compound; symmetry; system; functional; remark; result; measured
Fe3Co7; C2/m; (31-2) surface; r2SCAN+rVV10; -; surface energy 2.9 J/m2; -
BaCe(PO₄)₂ (barium cerium(IV) phosphate); C2/m, monoclinic; -; HSE06; -; theoretical band gap 3.3 eV; -
Ag₄SeO₄Te; P2₁3, cubic; (110) slab; r2SCAN; perhaps lowered by a distortion; surface energy 0.5 J/m2; -
Mo₄Gd₂O₁₅; P1̄, triclinic; -; r2SCAN+U; -; "shear modulus 33 GPa; Young's modulus 84 GPa"; -
La₄O₄Se₂S; Amm2, orthorhombic; -; r2SCAN+rVV10; -; net magnetic moment 0.0 μB/atom; -
Tc₃Ti₂; I4/mmm, tetragonal; -; r2SCAN; -; formation energy -0.5 eV/atom; -
SnLaBa; I4/mmm, tetragonal; -; r2SCAN; -; volume 40 Å³/atom; -
ZnPd₅Mn₂; Cmmm, orthorhombic; -; r2SCAN; -; "density 10.00 g/cm³; energy above competing phases 8 meV/atom; cohesive energy 4.04 eV/atom; states at Fermi level 0.31 per eV per atom"; -
BaSiO₃ (barium metasilicate); I4₁/a, tetragonal; -; HSE06; -; formation energy -2.8 eV/atom; BaSiO3 (P212121): formation enthalpy -1623 kJ/mol (tabulated standard value)
Ti₅Ge₃; P6₃/mcm, hexagonal; -; r2SCAN; -; "phonon-limited resistivity at 300 K along the best direction in r2SCAN, with any correction for spin-orbit coupling 36.64 μΩ cm; product of density and phonon-limited resistivity at 300 K 332.6 μΩ cm g/cm³"; -
Mg₂BN₂Br; C2/c, monoclinic; -; HSE06; -; net magnetic moment 0.0 μB/atom; -
Sc₆SbSe₄; C2/m, monoclinic; -; r2SCAN; -; formation energy -1.5 eV/atom; -
Au₂Pd₈Ge; P4/mmm, tetragonal; -; r2SCAN; -; "density 12.60 g/cm³; energy above competing phases 14 meV/atom; cohesive energy 4.14 eV/atom; states at Fermi level 0.79 per eV per atom"; -
Ga₂Mn₃O₈; C2/m, monoclinic; temperature: 300; Boltzmann equation in the hybrid HSE06; -; "mean width of the phonons, as a share of their frequency, in HSE06 at 300 K 1.0 %; share of the lattice thermal conductivity that is tunnelling between modes at 300 K by the Boltzmann equation in HSE06 1.67 %"; -
Sc2IrO6; P42/mnm; -; HSE06; -; theoretical least direct gap 1.58 eV; -
Pd₆NbMg; Fm3̄m, cubic; -; r2SCAN; -; net magnetic moment 0.0 μB/atom; -
Ru₃Ba₂O₈; C2/m, monoclinic; -; r2SCAN; -; volume 15 Å³/atom; -
Sc₄SbS₃; P6₃/mmc, hexagonal; -; r2SCAN, with independent particles; -; "film's extinction coefficient k at 365 nm 1.23; film's refractive index n at 365 nm 1.90"; -
Ta₆Mg₃O₁₁; P3̄m1, trigonal; -; DD-RSH-CAM with spin-orbit coupling; -; theoretical band gap 1.5 eV; -
AgGaGeS₄ (AGGS); I4̄, tetragonal; -; r2SCAN; -; lattice thermal conductivity in its best direction at 300 K by the Boltzmann equation in r2SCAN 2.78 W/(m K); -
orthorhombic magnesium silicon nitride; Pna2₁, orthorhombic; temperature: 300, grain: 1000; Boltzmann equation in PET-MAD, on a structure that the potential relaxed and DFT didn't; -; "mean lattice thermal conductivity at 300 K by the Boltzmann equation in a learned potential 50.21 W/(m K); lattice thermal conductivity in its best direction at 300 K by the Boltzmann equation in a learned potential 51.77 W/(m K); lattice thermal conductivity in its worst direction at 300 K by the Boltzmann equation in a learned potential 47.49 W/(m K); ratio of the best direction's lattice thermal conductivity to the worst's at 300 K by the Boltzmann equation in a learned potential 1.09; mean lattice thermal conductivity with one isotope of each element at 300 K by the Boltzmann equation in a learned potential 52.30 W/(m K); mean width of the phonons, as a share of their frequency, at 300 K by the Boltzmann equation in a learned potential 0.46 %"; thermal conductivity 23 W/(m K) (ceramic, 300 K)
BiRhMg; P4₂/mnm, tetragonal; -; r2SCAN+rVV10; -; formation energy -0.3 eV/atom; -
Hg₂GeTe₄; I4̄, tetragonal; -; HSE06 with spin-orbit coupling; -; "inversion energy by HSE06 (negative if inverted) 0.65 eV; band gap by HSE06 with spin-orbit coupling 0.51 eV; topological band gap by HSE06 0.00 eV"; -
ZnMg₂Te₃; Cc, monoclinic; -; HSE06; -; lattice thermal conductivity in its best direction at 300 K by the Boltzmann equation in HSE06 11.41 W/(m K); -
CaAs2O6; P-31m; -; r2SCAN; without LO-TO splitting; highest zone-center phonon frequency 754 cm-1; -
Mg₃Na₂F₈; C2/m, monoclinic; -; HSE06; -; theoretical band gap 9.1 eV; -
thortveitite-type Ca2As2O7; C2/m; -; r2SCAN; -; volume 14 Å³/atom; -
GaCuMn; P6₃/mmc, hexagonal; -; r2SCAN; -; "shear modulus 67 GPa; Young's modulus 169 GPa"; -
AlZn₂CuTe₄; I4̄, tetragonal; -; HISS; -; "theoretical band gap by HISS 2.42 eV; theoretical excess of the least direct gap over the band gap by HISS 0.00 eV"; -
Al₃LuC₃; P6₃/mmc, hexagonal; -; strained cells' stresses (r2SCAN+rVV10); -; longitudinal modulus, as AMSET was given it 380 GPa; -
CuBa; P6₃/mmc, hexagonal; wavelength: 633, thickness: 10; r2SCAN+rVV10, for the best-conducting or the mean polarisation; -; energy of the lowest plasmon for the best-conducting or the mean polarisation 6.79 eV; -
InMg₂AgTe₄; Pmn2₁, orthorhombic; -; r2SCAN+rVV10; -; volume 33 Å³/atom; -